La₃CuO₂S₃ in Pnma / PBEsol / lattice parameter a 13.887 Å / cell parameter along the b axis 3.892 Å / cell length c 12.376 Å; vs experiment: a = 14.032, b = 3.934, c = 12.521 Å (diffraction, on the paper's own axes)